Simulation summary

In4AlN5 in R3m was studied in PET-OMAD-S (machine-learned potential), where its formation energy equals -0.2 eV per atom.
Within PBE+D3(BJ), the tantalum molybdenum selenide TaMoSe₄ in P6̄m2, hexagonal is found to have a formation energy of -0.7 eV per atom.
the Li-Y-Pd-Hg compound LiY₃Pd₂Hg₂ in R3̄m, rhombohedral was studied in PET-OMat-S (machine-learned potential), where its formation energy equals -0.3 eV per atom.
the iron cobalt palladium boride FeCo₂PdB₄ in Pm, monoclinic was studied in PET-OMat-S (machine-learned potential), where its formation energy equals -0.2 eV per atom.
Zr₆BSnSi in P6̄2c, hexagonal was studied in DFT (PBEsol), where its formation energy equals -0.6 eV per atom.
BiSbTe3 in R3m was studied in DFT-LDA, where its formation energy equals -0.2 eV per atom.
Eu2PdGa10 in I4/mmm was studied in PBE+U, where its formation energy equals -0.4 eV per atom.
Within PET-MAD-S 1.6 (machine-learned potential), elpasolite Cs2LiLaCl6 in Fm-3m is found to have a formation energy of -2.5 eV per atom.
Within DFT (PBE), the Ag-Cu-Au-Sn compound AgCuAuSn in F4̄3m, cubic is found to have a formation energy of 0.0 eV per atom.
As measured, TiAl3 (I4/mmm) has a formation enthalpy of -147.7 kJ/mol, or -0.3827 eV/atom (298 K, direct reaction calorimetry). D022 TiAl3 in I4/mmm was studied in DFT (PBEsol), where its formation energy equals -0.4 eV per atom.
Within r2SCAN meta-GGA, Ti3MoN2 in Pc (remark: doubtful: it includes the strain energy of another functional's geometry) is found to have a formation energy of -1.2 eV per atom.
Within DFT-LDA, the lead tin arsenide PbSnAs₂ in R3m, rhombohedral (remark: doubtful: it includes the strain energy of another functional's geometry) is found to have a formation energy of 0.1 eV per atom.
TiRu3Al6 in Amm2 was studied in PBE+rVV10L (remark: doubtful: it includes the strain energy of another functional's geometry), where its formation energy equals -0.5 eV per atom.
CuSbTe₂ in P4̄m2, tetragonal was studied in SevenNet-0 (machine-learned potential), where its formation energy equals -0.1 eV per atom.
Within LAK, AlB3As4 in Imm2 (remark: doubtful: it includes the strain energy of another functional's geometry) is found to have a formation energy of 0.2 eV per atom.
Measurements on Sc2O2S (hexagonal, P63/mmc) find a formation enthalpy of -1828 kJ/mol (298 K). Sc2O2S in I4/mmm was studied in RPBE, where its formation energy equals -2.7 eV per atom.
RuRhPtNi in Pmmm was studied in DFT (PBEsol), where its formation energy equals 0.1 eV per atom.
Within revPBE, TiWCo2 in P4/mmm (remark: doubtful: it includes the strain energy of another functional's geometry) is found to have a formation energy of -0.1 eV per atom.
Ga₃P₂As in P3m1, trigonal was studied in DFT (PBE), where its formation energy equals -0.4 eV per atom.
Within DFT-LDA, the barium lanthanum iron oxide Ba₂LaFe₃O₉ in P3̄m1, trigonal is found to have a formation energy of -2.5 eV per atom.
In experiments on TiC (Fm-3m), the formation enthalpy is -184.1 kJ/mol, or -0.954 eV/atom (298.15 K, oxygen bomb calorimetry). Within SevenNet-l3i5 (machine-learned potential), TiC in P3m1 (remark: doubtful: it includes the strain energy of another functional's geometry) is found to have a formation energy of 0.3 eV per atom.
Within DFT (PBEsol), As₂AlNP₂ in P3m1, trigonal is found to have a formation energy of 0.3 eV per atom.
the Cu-Zr compound CuZr in Cm, monoclinic was studied in r2SCAN meta-GGA, where its formation energy equals -0.1 eV per atom.
Measurements on MgH2 (P42/mnm) find a formation enthalpy of -75.3 kJ/mol (298.15 K). Within r2SCAN meta-GGA, beta-MgH₂ in Pa3̄, cubic is found to have a formation energy of -0.2 eV per atom.